First-principles data

rocksalt tin monoselenide; DFT (PBE); volume 28.3 Å^3/atom; vs lab value: volume 27.27 Å³/atom (diffraction)
monoclinic SnSi$_{4}$C$_{5}$ in Cm, +0.5% [010] uniaxial strain; DFT (PBEsol); volume 11.3 Å^3/atom
orthorhombic bismuth niobate in Cmmm; DFT (PBEsol); volume 14.0 Å^3/atom; vs lab value: BiNbO4 (P-1): volume 13.55 Å³/atom (diffraction)
trigonal Zn$_{6}$SSe$_{4}$Te in P3m1; DFT (PBE); volume 24.0 Å^3/atom